{"compound": "ScTaC", "space_group": "Imma", "method": "r2SCAN", "volume [Å³ per atom]": 15.4}
{"compound": "MgTa2O6", "space_group": "P-31m", "method": "r2SCAN", "calculated band gap [eV]": 4.13, "expt.": "MgTa2O6 (P42/mnm): optical gap 4.28 eV (at an unstated temperature, from the absorption edge in transmission, on a single crystal)"}
{"compound": "La2YGa", "space_group": "P4/mmm", "method": "r2SCAN", "bulk modulus [GPa]": 43}
{"compound": "K2Pt", "space_group": "I4/mcm", "method": "r²SCAN+rVV10", "remark": "the magnetic order is undecided", "largest atomic moment [μB]": 0.07, "magnetisation [T]": 0.03, "size of the spin polarisation at Fermi level [%]": 23}
{"compound": "Ta2Co2GaAs", "space_group": "I-42d", "method": "r2SCAN", "electronic permittivity by r2SCAN": 18.88}
{"compound": "In3RhO6", "space_group": "Ia-3", "method": "r2SCAN", "bulk modulus [GPa]": 184}
{"compound": "Ag10Te", "space_group": "I4/mmm", "method": "r²SCAN+rVV10", "remark": "with most of the surface rearranged", "mean surface energy of the equilibrium shape [J/m²]": 0.38, "share of the equilibrium shape on its main form of face [%]": 74, "flatness of the equilibrium shape": 5.5, "elongation of the equilibrium shape": 1, "formation energy of a 5 nm particle [eV per atom]": 0.106}
{"compound": "Dy(CN2)F", "space_group": "Cmcm", "system": "B at the C position", "method": "r²SCAN, against HSE06's band edges", "remark": "4f levels left out", "defect's acceptor level, above the valence-band top [eV]": 0.87, "defect's deepest level, from the nearer band edge [eV]": 0.87}
{"compound": "double perovskite Ba2MgMoO6", "system": "(110)-oriented surface", "method": "r²SCAN+U", "surface energy [J/m²]": 1.10}
{"compound": "Th6Zr21C26", "space_group": "Fm-3m", "method": "PBEsol", "volume [Å³ per atom]": 14.1}
{"compound": "LiMg2Al2PTe4", "space_group": "P21", "method": "r2SCAN", "net moment [μB per atom]": 0.00}
{"compound": "Mn6Co13", "space_group": "R-3", "method": "r2SCAN", "bulk modulus [GPa]": 182}
{"compound": "KNaCdTe2", "space_group": "P3m1", "system": "interstitial H", "method": "r²SCAN+rVV10", "binding energy of one added H atom [eV]": -1.40, "volume that one added H atom takes up [Å³]": 11.2, "change of the cell's net moment with one H atom added [μB]": 1}
{"compound": "CuGa2O4", "space_group": "P4122", "method": "HSE06", "calculated band gap [eV]": 3.50, "expt.": "CuGa2O4 (amorphous): optical gap 3.59 eV (film, as-deposited by RF sputtering, not crystallized, Tauc plot)"}
{"compound": "InSb31O48", "space_group": "P1", "method": "r²SCANh", "density [g/cm³]": 5.66}
{"compound": "PaNi5", "space_group": "P6/mmm", "system": "(11-21)-oriented surface", "method": "r2SCAN", "work function [eV]": 4.24}
{"compound": "CuAlPI", "space_group": "R3m", "method": "HSE06+D3", "volume [Å³ per atom]": 22.7}
{"compound": "Mg2NiB6", "space_group": "Pbam", "method": "r2SCAN", "density [g/cm³]": 3.59, "energy above competing phases [meV/atom]": 24, "cohesive energy [eV/atom]": 5.21, "states at Fermi level [per eV per atom]": 0.20}
{"compound": "CaMg2AsP", "space_group": "P21/c", "method": "r2SCAN", "volume [Å³ per atom]": 22.3}
{"compound": "CsLiAl3SbTe4", "space_group": "Pmm2", "method": "HSE06", "calculated band gap [eV]": 1.82}
{"compound": "PbZn(BO3)2", "space_group": "R-3", "method": "r²SCAN+rVV10", "net moment [μB per atom]": 0.00}
{"compound": "ordered Sc2Se2.5S0.5", "space_group": "C2/m", "method": "HSE06", "net moment [μB per atom]": 0.00}
{"compound": "Cu2TiO3", "space_group": "P63/mmc", "system": "(10-10)-oriented surface", "method": "r2SCAN", "surface energy [J/m²]": 0.30}
{"compound": "TlAgF2", "space_group": "Pnma", "method": "r2SCAN", "density [g/cm³]": 8.55, "energy above competing phases [meV/atom]": 44, "cohesive energy [eV/atom]": 3.17}